First-principles data

## Ir₂NbZr in Pm, in the unit cell of ZrNbNi₂
BLYP results
D(E) averaged from about 0.2 eV below to about 0.2 eV above EF: 0.616 states/eV per atom
mean Fermi velocity ⟨vF⟩: 4.402 10⁵ m/s

## ordered In₀.₅Al₀.₅Bi in R3̄m, +1.5% [0001] uniaxial strain
PBE results
D(E) averaged from about 0.2 eV below to about 0.2 eV above EF: 0.606 states/eV per atom
mean Fermi velocity ⟨vF⟩: 8.160 10⁵ m/s

## InSc₂P₃ in P6̄m2, at 5 gigapascals
LDA (VWN) results
D(E) averaged from about 0.2 eV below to about 0.2 eV above EF: 0.205 states/eV per atom

## Au₅K in P6/mmm
PBE results
D(E) averaged from about 0.2 eV below to about 0.2 eV above EF: 0.225 states/eV per atom

## Al₄N₃P in P3m1
r²SCAN results
D(E) averaged from about 0.2 eV below to about 0.2 eV above EF: 0.035 states/eV per atom

## Co₂Sr₂O₅ in P4/mmm, FM
PBEsol results
D(E) averaged from about 0.2 eV below to about 0.2 eV above EF: 0.644 states/eV per atom
near-EF spin polarization: -86.99 %
largest on-site spin moment: 2.297 Bohr magnetons
experimental value: SrCoO2.5 (Ima2): ordered moment = 3.12 μB (for Co, give or take 0.13, the larger of two, on the octahedral site, at 10 K, by neutron diffraction, on a powder)

## MnVHf in Imma, uniaxial [001] strain of +2%, laterally clamped
WC results
D(E) averaged from about 0.2 eV below to about 0.2 eV above EF: 0.655 states/eV per atom
strain energy Es: 4.972 meV atom⁻¹
uniaxial tensile stress (negative in compression): 5.339 GPa

## ordered Al₀.₂₅In₀.₇₅ in Pm3̄m
WC results
remark: doubtful
D(E) averaged from about 0.2 eV below to about 0.2 eV above EF: 0.511 states/eV per atom
mean Fermi velocity ⟨vF⟩: 11.77 10⁵ m/s

## Sc₃Hf in P6̄m2
PBE results
D(E) averaged from about 0.2 eV below to about 0.2 eV above EF: 1.766 states/eV per atom
mean Fermi velocity ⟨vF⟩: 2.112 10⁵ m/s

## NbNBr in Pmn21, +0.5% uniaxial strain along [100]
LDA results
D(E) averaged from about 0.2 eV below to about 0.2 eV above EF: 0.461 states/eV per atom

## TaHfN₂ in P6̄m2
PBEsol results
D(E) averaged from about 0.2 eV below to about 0.2 eV above EF: 0.320 states/eV per atom
mean Fermi velocity ⟨vF⟩: 4.979 10⁵ m/s

## V2W2CN3 in Pmm2, -1% biaxial strain in the (001) plane
PW91 results
D(E) averaged from about 0.2 eV below to about 0.2 eV above EF: 0.304 states/eV per atom
strain energy Es: 4.699 meV atom⁻¹
average in-plane stress (tensile positive): -7.995 GPa

## SiC in R-3m
optB86b-vdW results
D(E) averaged from about 0.2 eV below to about 0.2 eV above EF: 0.271 states/eV per atom

## HgAc₄CuGe₂ in R3̄m
r²SCAN results
D(E) averaged from about 0.2 eV below to about 0.2 eV above EF: 0.876 states/eV per atom

## PtRu in P6̄m2
optB88-vdW results
D(E) averaged from about 0.2 eV below to about 0.2 eV above EF: 1.456 states/eV per atom
mean Fermi velocity ⟨vF⟩: 3.461 10⁵ m/s

## Ta2Nb3C2N3 in Amm2
PBEsol results
D(E) averaged from about 0.2 eV below to about 0.2 eV above EF: 0.494 states/eV per atom